Computed values

| Crystal | Space group | Case | Method | Remark | Calculated E_gap [eV] | experiment |
|---|---|---|---|---|---|---|
| lanthanum lutetium oxide | P-6m2 | - | DD-r²SCANH | - | 4.51 | LaLuO3 (perovskite, Pnma): optical gap = 5.6 eV |
| NH4At | Imm2 | - | LDA | - | 3.32 | - |
| HP-bismuth trioxide | - | +1.6% biaxial strain in the (10-10) plane, other dimensions held | HSE06 | - | 2.78 | unstrained Bi2O3 (phase not stated): band gap = 2.8 eV (300 K, direct) |
| β-elemental tin | I4_1/amd | +1.6% biaxial strain in the (100) plane | LAK | - | 0.00 | unstrained Sn (I41/amd): band gap = 0 eV (a metal, no gap) |
| cadmium tin nitride | I-42d | - | LAK | doubtful: the gap is so narrow that the bands may be crossed or inverted | 0.13 | - |
| Cs3RbTe2 | P-4m2 | at 0.5 GPa | HSE06 | - | 2.57 | - |
| Nb4CN3 | Pm | - | HSE06 | - | 0.00 | - |
| otavite (CdCO3) | R-3c | at 3 GPa | GLLB-SC | - | 5.36 | - |
| CoCuAl2 | P4/mmm | - | OFR2 | - | 0.00 | - |
| Na4AuIBrCl | P2/m | +0.8% uniaxial strain along [001] | LDA | - | 2.30 | - |
| In3Ga5Se5S3 | P3m1 | +0.75% biaxial strain in the (0001) plane | HSE06+D3(BJ) | - | 1.46 | - |
| Zn2ZrO4 | Imma | - | HSE06 | - | 3.89 | - |
| SrMgAuSi2 | I-4m2 | - | r²SCAN+D3(BJ)-ATM | - | 0.00 | - |
| TaMn4Ru | F-43m | - | BEEF-vdW | - | 0.00 | - |
| Cd2Hg2SeSTe2 | Pm | - | PBEsol | - | 0.00 | - |
| Cs2CaH2F2 | I4/mmm | at 4 GPa | PBE0+SOC | - | 5.30 | - |
| MgLa2 | Cmcm | - | HSE06 | - | 0.00 | - |
| BaZrO3 | R-3 | - | DD-RSH-CAM | - | 7.24 | BaZrO3 (perovskite, Pm-3m): band gap = 5.0 eV (powder, optical spectroscopy) |
| Au2CdGeSeSTe2 | Cm | - | HSE06 | - | 0.61 | - |
| NiAgTe | F-43m | - | WC | - | 0.00 | - |
| CaIn2SnO6 | R3 | at 6 GPa | HISS | - | 4.74 | - |
| Pb4SSe2Te | R3m | at 3 GPa | TASK | - | 1.27 | - |
| MgZnO2 | P4/mmm | +1% uniaxial strain along [110], other dimensions held | r²SCANh | - | 3.16 | Mg0.5Zn0.5O (alloy): band gap = 4.5 eV (film) |
| In2B2N3As | Pmm2 | - | HSE06 | - | 0.00 | - |